First-principles data

PtAgCu2 (space group R-3m) by GGA-PBE => ΔH_f -0.03 eV/atom
Fe2 Mn1 Ni1 (space group P3m1, trigonal) by SevenNet-0 (machine-learned potential) => ΔH_f -0.04 eV/atom
titanium trialuminide (TiAl3) (space group Pmm2, orthorhombic) by r²SCAN => ΔH_f -0.27 eV/atom; vs measured: TiAl3 (I4/mmm): formation enthalpy -145.2 kJ/mol (from fcc Al and alpha-Ti)
divanadium pentoxide (V2O5) (space group I4/mmm, tetragonal) by GGA-PBEsol => ΔH_f -2.18 eV/atom; vs measured: V2O5 (Pmmn): formation enthalpy -373 kcal/mol, or -2.31 eV/atom (298 K)
Li2 O6 Ta1 V1 (space group C2/m, monoclinic) by GGA-PBE (remark: doubtful: it includes the strain energy of another functional's geometry) => ΔH_f -2.46 eV/atom
Al1 C1 Ta1 Ti1 (space group P-6m2, hexagonal) by r²SCAN (remark: doubtful: it includes the strain energy of another functional's geometry) => ΔH_f -0.76 eV/atom
CsYCrO4 (space group Pbcm) by PBE+U => ΔH_f -2.66 eV/atom
Ge2 W1 Zr1 (space group P-6m2, hexagonal) by PET-OMat-S (machine-learned potential) => ΔH_f 0.02 eV/atom
Ge1 Sb2 Se2 Te2 (space group I-4m2, tetragonal) by PET-MAD-S 1.6 (machine-learned potential) => ΔH_f -0.03 eV/atom
ordered Ge0.875Si0.125C (space group P3m1, trigonal) by WC (remark: doubtful: it includes the strain energy of another functional's geometry) => ΔH_f 0.68 eV/atom
dipotassium tetrabromopalladate (K2PdBr4) (space group P4/mmm, tetragonal) by RPBE => ΔH_f -1.22 eV/atom; vs measured: formation enthalpy -938.1 kJ/mol, or -1.389 eV/atom (298.15 K, National Bureau of Standards selected thermochemical value)
MoWO5 (space group Amm2) by PW91 (remark: doubtful: it includes the strain energy of another functional's geometry) => ΔH_f -2.15 eV/atom
B11 TiAg by GGA-PBE => ΔH_f -0.05 eV/atom; vs measured: formation enthalpy -3.199 kJ/mol (powder, direct synthesis calorimetry)
Ge5 Ta3 (space group P4/mmm, tetragonal) by MS2 (remark: doubtful: it includes the strain energy of another functional's geometry) => ΔH_f 0.15 eV/atom
zinc-blende Si0.5Ge0.5 by GGA-PBE => ΔH_f 0.04 eV/atom
Mg3Zn5O8 (space group Amm2) by GGA-PBE => ΔH_f -1.88 eV/atom
Bi1 N2 V6 (space group P312, trigonal) by LDA => ΔH_f -0.32 eV/atom
Hf2 N4 Nb1 Ti1 (space group Cmmm, orthorhombic) by GGA-PBE (remark: doubtful: it includes the strain energy of another functional's geometry) => ΔH_f -1.60 eV/atom
L12 MnPt3 (space group Pm-3m, cubic) by MACE-MPA-0 (machine-learned potential) => ΔH_f -0.38 eV/atom
Au2CuIn3Sn6 (space group Cm) by GGA-PBEsol => ΔH_f -0.02 eV/atom
ordered Hf0.4Zr0.6O2 (space group R-3m, rhombohedral) by RPBE (remark: doubtful: it includes the strain energy of another functional's geometry) => ΔH_f -3.33 eV/atom
B3 Ga1 N2 Sb2 (space group P3m1, trigonal) by GGA-PBEsol => ΔH_f 0.42 eV/atom
Al1 B1 N2 (space group P-6m2, hexagonal) by LDA => ΔH_f -0.66 eV/atom
Al1 As6 B1 Ga4 (space group Cm, monoclinic) by GGA-PBEsol => ΔH_f -0.19 eV/atom